Calculated properties

[r2SCAN+D3(BJ)] InSb₃STe₅ (space group Pm): V/N = 31.1 A^3/atom
[r2SCANh] Ga₃InPAs₃ (space group R3m), ε_[1-100] = +2%, uniaxial: V/N = 23.6 A^3/atom
[GFN1-xTB (tight binding)] Al₄GaPAs₄ (space group Imm2), at 6 gigapascals: V/N = 20.4 A^3/atom
[GGA-PBEsol] AgLuMg₂ (space group F-43m): V/N = 20.8 A^3/atom
[PET-OMat-S (machine-learned potential)] CoZr₂As₄ (space group P-4m2): V/N = 18.1 A^3/atom
[DFT-LDA] Cd₂ZnMgTe₄ (space group Cm), -1.5% (010) biaxial strain: V/N = 30.5 A^3/atom
[r²SCAN] La2W4SiGe3C2 (space group I4mm), -0.8% uniaxial strain along [110]: V/N = 16.7 A^3/atom
[r²SCAN] InScAlN₃ (space group P2/m): V/N = 10.8 A^3/atom
[DFT-LDA] Zn3Al (space group C2/m): V/N = 14.3 A^3/atom
[r2SCAN+D3(BJ)-ATM] B8 magnesium telluride: V/N = 25.9 A^3/atom [expt.: MgTe (P63mc): volume = 32.42 Å³/atom (diffraction)]
[HSE] La2PtSe (space group P4/mmm): V/N = 28.2 A^3/atom
[GGA-PBEsol] B5N2P2As (space group I-4m2), -3% uniaxial strain along [001]: V/N = 9.4 A^3/atom
[rigid-ion Morse (force field)] magnesium metasilicate (MgSiO₃) (space group R32), at 8 gigapascals: V/N = 8.8 A^3/atom [expt.: MgSiO3 (Pbca) at ambient pressure: volume = 10.42 Å³/atom (diffraction)]
[GGA-PBEsol] Al₃NiRhIrZr₃ (space group P-6): V/N = 16.5 A^3/atom
[GGA-PBEsol] HfLa₂MgO₆ (space group R-3): V/N = 12.8 A^3/atom
[PET-MAD-S 1.6 (machine-learned potential)] In₃Ga₂As₃Sb₂ (space group Imm2): V/N = 28.5 A^3/atom
[HSE12s] Sr₄GeS₅ (space group I4), at 4 gigapascals: V/N = 24.6 A^3/atom
[GGA-PBEsol] C15 Cr₂Nb (space group Fd-3m): V/N = 13.5 A^3/atom [expt.: volume = 14.13 Å³/atom (diffraction)]
[PET-OMat-S (machine-learned potential)] europium digermanide (EuGe₂) (space group I4/mmm): V/N = 26.6 A^3/atom
[HSE] TaSc₄Lu₂O₁₂ (space group P1): V/N = 11.9 A^3/atom
[PET-MAD-S 1.6 (machine-learned potential)] distrontium cuprate (Sr₂CuO₃) (space group Immm), ε_[001] = -2%, uniaxial: V/N = 14.3 A^3/atom [expt.: unstrained Sr2CuO3 (Immm): volume = 14.54 Å³/atom (diffraction)]
[DFT-LDA] ScYF₆ (space group Fm-3m): V/N = 17.6 A^3/atom
[HSE06+D3(BJ)] H2SeCl (space group P1): V/N = 19.7 A^3/atom
[r²SCAN] MoN (space group P63/mmc): V/N = 10.0 A^3/atom [expt.: MoN (P63mc): volume = 10.01 Å³/atom (diffraction)]
[DFT-LDA] bismuth(III) oxide (Bi₂O₃) (space group Fdd2): V/N = 23.1 A^3/atom [expt.: Bi2O3 (P-421c): volume = 16.91 Å³/atom (diffraction)]
[rev-vdW-DF2] SnPb₂I₆ (space group R-3m): V/N = 41.8 A^3/atom
[HSE] Au2InAlS2Se2 (space group C2): V/N = 25.5 A^3/atom
[PBEsol+D3(BJ)] arsenic selenide (As₂Se₃) (space group C2/m), ε_[010] = -0.5%, uniaxial: V/N = 21.7 A^3/atom [expt.: unstrained As2Se3 (C2/m): volume = 23.13 Å³/atom (diffraction)]
[GGA-PBEsol] Al2S3 (space group R-3): V/N = 17.5 A^3/atom
[r²SCAN] LaCuSe2 (space group Pmma): V/N = 27.6 A^3/atom [expt.: LaCuSe2 (P21/c): volume = 23.06 Å³/atom (diffraction)]
[r²SCAN] rock-salt SnSe (space group Fm-3m), +2.4% uniaxial strain along [110]: V/N = 27.5 A^3/atom [expt.: unstrained SnSe (Fm-3m): volume = 27.27 Å³/atom (diffraction)]
[HSE] InAgAuCu (space group I-4m2): V/N = 17.2 A^3/atom